DFT results

| crystal | space group | functional | result | observed |
|---|---|---|---|---|
| Sr2TiO4 | P21/c | r²SCANh | formation energy per atom -3.33 eV atom⁻¹ | Sr2TiO4 (I4/mmm): formation enthalpy = -2288 kJ/mol (298 K, Kubaschewski's thermochemical tables) |
| Ta2CoOsIr4 | P4/mmm | r²SCAN | magnetic moment 0.00 Bohr magnetons per atom | - |